Simulation summary

Rb2NaGaAs2 (Ibam) by DFT-HSE06 → calculated lowest direct bandgap 1.55 eV
double perovskite cesium sodium bismuth chloride by HSEsol → calculated lowest direct bandgap 4.79 eV, calculated SOC-corrected band gap 3.69 eV, ρ_calc 3.73 g/cc, ΔE vs. competing phases -5 meV/atom; vs expt.: optical gap 3.42 eV (UV-vis absorption)
LiAgCuO2 (C2/m) by DFT-r2SCAN → calculated lowest direct bandgap 1.24 eV
CF-type monocalcium aluminate by DFT-HSE06 → calculated lowest direct bandgap 6.75 eV, ρ_calc 4.00 g/cc, ΔE vs. competing phases 45 meV/atom; vs expt.: CaAl2O4 (orthorhombic): density 2.98 g/cm³ (single crystal)
triclinic Sb6O11 (P1) by r²SCAN+D3 → calculated lowest direct bandgap 2.38 eV
monoclinic sodium erbium chloride (NaErCl4) (P2/c) by DFT-HSE06 (remark: 4f levels left out) → calculated lowest direct bandgap 6.43 eV
orthorhombic NdTeI (Pmmn) by DFT-PBE (remark: 4f levels left out) → calculated lowest direct bandgap 1.62 eV
Sr2Sb2O2S3 (P2/c) by DFT-HSE06 → calculated lowest direct bandgap 2.18 eV; vs expt.: Sr2Sb2O2S3 (P21/c): band gap 2.44 eV (powder, diffuse reflectance)
CeOF2 (P63/mmc) by r²SCAN+rVV10 → calculated lowest direct bandgap 2.08 eV
tetragonal gold aluminum oxide (AuAlO2) (I-4m2) by DFT-HSE06 → calculated lowest direct bandgap 3.37 eV, ρ_calc 7.72 g/cc, ΔE vs. competing phases 141 meV/atom
hexagonal AcHBr2 (P6_3/mmc) by DFT-HSE06 → calculated lowest direct bandgap 5.31 eV
MnAlOF5 (Pc) by r²SCAN+U → calculated lowest direct bandgap 1.83 eV